First-principles data

PBEsol gives Ag7Cu (#225) a cell volume per atom of 16.1 Å³/atom.
HSE06 predicts that TiCuGa2 (Cmcm) has a cell volume per atom of 14.9 Å³/atom.
PBEsol predicts that CoCu3Ni (#44) (at 10 GPa) has a cell volume per atom of 10.4 Å³/atom.
r2SCAN+rVV10 gives C2N2S2Sn (#2) a cell volume per atom of 19.3 Å³/atom. In the lab, it shows a volume of 19.85 Å³/atom (diffraction).
PBEsol gives C2CrMo2N2Nb (#164) (-1.5% uniaxial strain along [11-20]) a cell volume per atom of 9.7 Å³/atom.
HSE06+D3 gives C8H8N18O8 (#2) (+1% biaxial strain in the (001) plane) a cell volume per atom of 10.5 Å³/atom. Measurements on unstrained C8H8N18O8 (P-1) find a volume of 10.31 Å³/atom (85 K, diffraction).
PET-OMat-S (machine-learned potential) predicts that Cr5CsTe8 (#12) (at 0.5 GPa) has a cell volume per atom of 27.6 Å³/atom.
vdW-DF-cx predicts that GaRhZr (#189) has a cell volume per atom of 16.6 Å³/atom.
r2SCAN predicts that AgLuS2 (R-3m) has a cell volume per atom of 20.7 Å³/atom.
rev-vdW-DF2 predicts that C2Cl6Se (P21/m) (at 3 GPa) has a cell volume per atom of 21.3 Å³/atom.
LDA predicts that C6H12N2S4 (P-1) (at 2 GPa) has a cell volume per atom of 8.8 Å³/atom.
PBEsol predicts that In2Ga3P4Sb (R3m) (-3% uniaxial strain along [11-20]) has a cell volume per atom of 23.5 Å³/atom.
PBEsol gives AlCo2Ru2Ti2Zn (#115) a cell volume per atom of 12.8 Å³/atom.
r2SCAN predicts that Sr3GeO (Pnma) (+0.75% biaxial strain in the (001) plane) has a cell volume per atom of 26.2 Å³/atom. Measurements on unstrained Sr3GeO (Pnma) find a volume of 25.73 Å³/atom (diffraction).
rev-vdW-DF2 predicts that S (C2/c) has a cell volume per atom of 24.1 Å³/atom. Experimentally, S (C2/c) has a volume of 25.31 Å³/atom (163 K, diffraction).
PBEsol predicts that AlGaInN3 (#107) has a cell volume per atom of 10.9 Å³/atom.
SevenNet-0 (machine-learned potential) predicts that Co5Ru2 (C2/m) has a cell volume per atom of 11.6 Å³/atom.
r2SCAN predicts that Nb6Pt7 (#166) has a cell volume per atom of 16.7 Å³/atom.
PBEsol predicts that CuMnNaSeTe (#156) has a cell volume per atom of 22.3 Å³/atom.
HSE06+D3 gives C2HgN2Te2 (#12) a cell volume per atom of 27.0 Å³/atom.
LDA predicts that Cl4GaHg (#2) (+1.2% uniaxial strain along [100]) has a cell volume per atom of 23.8 Å³/atom.
r2SCAN predicts that C3Ge7Si2 (#8) has a cell volume per atom of 16.5 Å³/atom.
HSE03 predicts that θ-NTa (#187) (-2.4% biaxial strain in the (10-10) plane) has a cell volume per atom of 10.3 Å³/atom. As measured, unstrained NTa (P-6m2) has a volume of 10.78 Å³/atom (diffraction).
N12 gives GaAl2N2As (P3m1) a cell volume per atom of 13.4 Å³/atom.
HSE06+D3 predicts that C6H7NSe3 (P21/m) has a cell volume per atom of 13.6 Å³/atom.
PBEsol gives HfN2W (#174) (-1.6% biaxial strain in the (10-10) plane) a cell volume per atom of 11.1 Å³/atom.
PBEsol gives CoNiV2P4 (P-3m1) a cell volume per atom of 12.4 Å³/atom.
r2SCAN predicts that LiNbPt2 (P4/mmm) (-1% biaxial strain in the (001) plane) has a cell volume per atom of 14.4 Å³/atom.
HISS predicts that ScTe (#194) (+0.75% biaxial strain in the (10-10) plane) has a cell volume per atom of 25.1 Å³/atom. In the lab, unstrained ScTe (P63/mmc) shows a volume of 24.71 Å³/atom (293 K, diffraction).
LDA predicts that Bi3Ga4Sb (#215) has a cell volume per atom of 29.8 Å³/atom.
r2SCAN gives Al2AsIn3N4 (#44) (-0.8% biaxial strain in the (001) plane) a cell volume per atom of 15.3 Å³/atom.
r2SCAN+SOC predicts that Ti3Mo2Al (P4/mmm) (at 8 GPa) has a cell volume per atom of 15.2 Å³/atom.